Simulation summary

crystal; space group; case; expt.; theory; remark; result
Zr3Si2; No. 127; -; -; r2SCAN, from the optical spectrum; -; ω_p,intra 3.65 eV
Pt5MgP; No. 123; -; -; r²SCAN; -; cell volume per atom 15 Å³ per atom
Li3Nb3TeO12; P1; -; -; r²SCAN; -; "shear elastic modulus 83 GPa; Young's modulus E 200 GPa"
CrSI; No. 59; -; -; r2SCAN+rVV10; without scattering by spins; "aa component of the lattice thermal conductivity tensor at 300 K (BTE with r2SCAN force constants) 14.94 W/(m K); b-axis κ_l at T = 300 K obtained by solving the BTE with the r²SCAN functional 11.09 W/(m K); lattice thermal conductivity along the c axis at 300 K (BTE, r2SCAN) 0.98 W/(m K); isotropic average of the lattice thermal conductivity tensor at 300 K without isotopic disorder (phonon Boltzmann equation, r2SCAN meta-GGA) 9.08 W/(m K); maximum over directions of the lattice thermal conductivity (LTC) at 300 K using r²SCAN with a dispersion correction 14.9 W/(m K)"
ZnAg2SiTe4; No. 82; -; -; an optimally tuned hybrid (PBE-based, with a spin-orbit correction); -; calculated optimally tuned hybrid-functional separation between the lowest direct gap and the fundamental gap 0.00 eV
ZnSrB2O5; No. 5; -; -; r²SCAN; -; "crystal density 3.97 g/cm^3; E_compound − E_competing phases 23 meV atom⁻¹; energy of cohesion 5.93 eV per atom"
RuGd2LiO6; No. 14; -; -; HSE06; -; calculated direct gap E_g^dir 2.67 eV
Co3Pt8; C2/m; -; -; r²SCAN; -; cell volume per atom 14 Å³ per atom
AlYTeO6; No. 149; -; -; r²SCAN; -; "crystal density 5.28 g/cm^3; E_compound − E_competing phases -11 meV atom⁻¹; energy of cohesion 5.60 eV per atom"
Al2Cu2TeS3; No. 5; -; -; HSE06; -; calculated direct gap E_g^dir 2.39 eV
SbTeSe3; No. 11; (10-3)-oriented surface; -; r2SCAN+rVV10; perhaps lowered by a distortion; surface energy γ 0.2 J/m²
LaLu3S6; P21/m; temperature: 300, mass of: Lu, mass: 138.9; -; Boltzmann equation in r2SCAN, with Lu's mass set to 138.9; -; "share of κ_lat due to interband phonon tunnelling at 300 K (r2SCAN, Boltzmann equation, mass substitution on one element) 5.89 %; 4-phonon to total scattering rate ratio τ_4ph⁻¹/τ_tot⁻¹ for heat-carrying modes with one element's mass rescaled (phonon BTE, r2SCAN, 300 K) 4.3 %; mean free path above which phonons carry half of the heat at 300 K (Boltzmann transport equation, r²SCAN, altered mass for one element) 37.0 nm; κ_L along a at 300 K (BTE, r2SCAN, one element's mass modified) 2.57 W/(m K); phonon thermal conductivity along the b axis at T = 300 K from r²SCAN Boltzmann transport calculations with the mass of one atomic species modified 4.54 W/(m K); c-axis lattice thermal conductivity at 300 K from the Boltzmann transport equation in r2SCAN with the atomic mass of one element altered 3.52 W/(m K)"
smirnite (Bi2O5Te); -; -; band gap 3.21 eV, density 7.78 g/cm³ (smirnite, specific gravity); r2SCANh; -; "calculated direct gap E_g^dir 3.39 eV; calculated E_gap with SO coupling 3.27 eV; crystal density 7.79 g/cm^3; E_compound − E_competing phases -46 meV atom⁻¹"
Ga16Co3Y4; No. 123; (203)-oriented surface, spin-restricted; -; r²SCAN; -; surface energy γ 1.4 J/m²
InZr3; No. 123; -; -; r2SCAN+rVV10; -; "crystal density 7.09 g/cm^3; E_compound − E_competing phases 108 meV atom⁻¹; energy of cohesion 5.35 eV per atom; DOS at the Fermi level 0.91 per eV per atom"
Pd3Rh3Zr2; No. 47; (100)-oriented surface; -; r²SCAN; -; surface energy γ 2.2 J/m²